Benchmark for Pd5HgSe (P4/mmm)

### Lattice constant a
| source | value | notes |
|---|---|---|
| r²SCAN | 4.038 Å | calculated |
| expt. | 4.013 Å | powder XRD |

### Lattice constant c
| source | value | notes |
|---|---|---|
| r²SCAN | 7.12 Å | calculated |
| expt. | 7.039 Å | powder XRD |